According to PBEsol, PbZnSSe in P3m1 has a CBM effective mass of 0.75 m₀.
At the GLLB-SC level, cubic BaO3Sn in Pm-3m, cubic (-1% strain applied along the [001] axis) shows a CBM effective mass of 0.23 m₀. Measurements on BaO3Sn (cubic perovskite, Pm-3m) find an electron mass of 0.19 m_e (doped, film, 300 K, FTIR free carrier absorption with Hall carrier concentration).